[r2SCAN+rVV10] MgCrN2 in Pna21: volume = 11.6 Å³/atom
[HSE06] Li2ZnO2 in #5: volume = 9.7 Å³/atom
[r2SCAN] K2CaC4 in #224: volume = 25.5 Å³/atom
[r2SCAN+U] Co3NbO6 in R3: volume = 10.3 Å³/atom
[HSE06+D3] Tl5Se2I in #140: volume = 30.6 Å³/atom
[r2SCAN] Ti5InC4 in #160: volume = 12.1 Å³/atom
[r2SCAN] Li2RhPb in #166: volume = 16.5 Å³/atom
[r2SCAN] NaAgZr2F11 in #2: volume = 15.3 Å³/atom; vs measured: volume = 14.99 Å³/atom (diffraction)
[r2SCAN] V2MoFe2Be18 in #227: volume = 9.4 Å³/atom
[r2SCAN] Rb2PaTaSe6 in P63mc: volume = 31.7 Å³/atom
[r2SCAN] YCr2Si2 in #139: volume = 17.0 Å³/atom
[r2SCAN+U+rVV10] CsMo2I2Br5 in #141: volume = 32.9 Å³/atom
[r2SCAN] LaTiTaO6 in #5: volume = 12.8 Å³/atom
[r2SCAN] half-Heusler HfIrSb: volume = 20.8 Å³/atom
[r2SCAN] NiPdAl3 in #164: volume = 14.7 Å³/atom
[r2SCAN+U] FeTiTaO6 in #102: volume = 10.9 Å³/atom
[r2SCAN+rVV10] CsAuO in #63: volume = 25.3 Å³/atom; vs measured: CsAuO (I4/mmm): volume = 26.54 Å³/atom (diffraction)
[r2SCAN] Ir2TiSi in #194: volume = 14.9 Å³/atom
[r2SCAN] BeSb2 in #20: volume = 28.4 Å³/atom
[r2SCAN] PdCu6Zn in P4/mmm: volume = 12.1 Å³/atom
[r2SCAN] Ho2NiSn6 in Cmmm: volume = 23.9 Å³/atom
[r2SCAN] Cs4BSe2I3 in #189, no spin: volume = 49.9 Å³/atom
[PBE] Ba2S3 in #71: volume = 31.1 Å³/atom
[r2SCAN+rVV10] tetragonal cesium strontium chloride: volume = 34.6 Å³/atom